Computed values

## LaSbO3 (P21/m, monoclinic), keeping the LaAsO3 lattice
DFT-PBE results
remark: without LO-TO splitting
top zone-centre optical mode: 682 cm-1

## Ni2Ga2N (P4/mmm)
SevenNet-0 (machine-learned potential) results
remark: without LO-TO splitting
top zone-centre optical mode: 675 cm-1

## HfTiSi (P63/mmc, hexagonal), +2.4% biaxial strain parallel to (0001), zero out-of-plane strain
DFT-PBEsol results
remark: without LO-TO splitting
top zone-centre optical mode: 310 cm-1

## CdPbSeTe (R3m, rhombohedral)
DFT-r2SCAN results
remark: without LO-TO splitting
top zone-centre optical mode: 133 cm-1

## WSiGe (P3212, trigonal)
DFT-r2SCAN results
remark: without LO-TO splitting
top zone-centre optical mode: 361 cm-1

## IrSi2 (Fm-3m, cubic), +2.4% uniaxial deformation along [001], cell otherwise fixed
DFT-PBEsol results
remark: without LO-TO splitting
top zone-centre optical mode: 303 cm-1

## LaGaGe (I41md)
DFT-PBEsol results
remark: without LO-TO splitting
top zone-centre optical mode: 260 cm-1

## SnSi5 (Imm2, orthorhombic), -3% isotropic strain within the (001) plane
GFN1-xTB (tight binding) results
remark: without LO-TO splitting
top zone-centre optical mode: 499 cm-1

## ScGaAl2N4 (P-42m)
DFT-PBEsol results
remark: without LO-TO splitting
top zone-centre optical mode: 699 cm-1

## SrSnO3 (Pm-3m), at 20 GPa
DFT-PBEsol results
remark: without LO-TO splitting
top zone-centre optical mode: 845 cm-1

## tetragonal PbTiO3 (P4mm), at 4 GPa
DFT-PBE results
remark: without LO-TO splitting
top zone-centre optical mode: 645 cm-1
measured: PbTiO3 (tetragonal perovskite, P4mm) at ambient pressure: highest zone-centre phonon 626.8 cm⁻¹ (ceramic, 300 K, unpolarised Raman)

## Fe3RuSi4 (R3, rhombohedral), -0.5% isotropic strain within the (0001) plane
DFT-PBEsol results
remark: without LO-TO splitting
top zone-centre optical mode: 476 cm-1

## WN2 (Fd-3m), +3% uniaxial strain along [001]
DFT-PBE results
remark: without LO-TO splitting
top zone-centre optical mode: 1201 cm-1

## Al2Sc2As3N (I4/mmm, tetragonal)
DFT-PBEsol results
remark: without LO-TO splitting
top zone-centre optical mode: 738 cm-1

## cubic diamond (C)
DFT-PBEsol results
remark: without LO-TO splitting
top zone-centre optical mode: 1306 cm-1
measured: highest zone-centre phonon 1332 cm⁻¹ (diamond, single crystal, T2g, Raman)

## ScLaCO (R3m, rhombohedral)
MACE-MPA-0 (machine-learned potential) results
remark: without LO-TO splitting
top zone-centre optical mode: 513 cm-1

## CdZnSeTe (P3m1), -4.5% uniaxial strain along [1-100], other dimensions held
DFT-PBE results
remark: without LO-TO splitting
top zone-centre optical mode: 206 cm-1

## PdTh2 (I4/mcm, tetragonal)
DFT-PBEsol results
remark: without LO-TO splitting
top zone-centre optical mode: 149 cm-1

## ScGaN2 (R-3m)
DFT-PBEsol results
remark: without LO-TO splitting
top zone-centre optical mode: 637 cm-1

## L12 FePt3
DFT-PBE results
remark: not the ground state; without LO-TO splitting
top zone-centre optical mode: 181 cm-1

## MnAg2N2 (P-3m1, trigonal)
DFT-PBEsol results
remark: without LO-TO splitting
top zone-centre optical mode: 560 cm-1

## ordered Sc0.5Al0.5N (P3m1, trigonal)
DFT-PBE results
remark: without LO-TO splitting
top zone-centre optical mode: 735 cm-1

## Bi2Mg2Ca (P-3m1, trigonal)
PET-MAD-S 1.6 (machine-learned potential) results
remark: without LO-TO splitting
top zone-centre optical mode: 230 cm-1

## epsilon-TiH2, +0.8% isotropic strain within the (001) plane
PET-OMAD-S (machine-learned potential) results
remark: without LO-TO splitting
top zone-centre optical mode: 1345 cm-1